δ′-Ti2N [I41/amd], -0.8% biaxial strain in the (001) plane by GFN1-xTB (tight binding) -> V/N 12.2 Å^3/atom [lab value: unstrained Ti2N (I41/amd): volume 12.58 Å³/atom (diffraction)]
ordered GaAs$_{0.75}$P$_{0.25}$ [Cm, No. 8], (001) plane strained biaxially by -1% by GFN1-xTB (tight binding) -> V/N 23.3 Å^3/atom
NbZrN$_{2}$ [P4/mmm, No. 123] by PBEsol -> V/N 11.1 Å^3/atom
α-WP$_{2}$, [010] axis strained uniaxially by +3% by PET-MAD-S 1.6 (machine-learned potential) -> V/N 15.0 Å^3/atom [lab value: unstrained WP2 (C2/m): volume 14.60 Å³/atom (diffraction)]
Ta$_{3}$Hf$_{3}$C$_{4}$Ge$_{2}$ [P3m1, No. 156] by rev-vdW-DF2 -> V/N 17.2 Å^3/atom
2H-WSSe, (0001) plane strained biaxially by -1% by PBE+D3(BJ) -> V/N 18.3 Å^3/atom
cubic GaP, (110) plane strained biaxially by -1% by LDA -> V/N 19.4 Å^3/atom [lab value: unstrained GaP (F-43m): volume 20.24 Å³/atom (diffraction)]
BiBaO$_{2}$Br [I4mm, No. 107], [110] axis strained uniaxially by +1% by PET-OMAD-S (machine-learned potential) -> V/N 22.1 Å^3/atom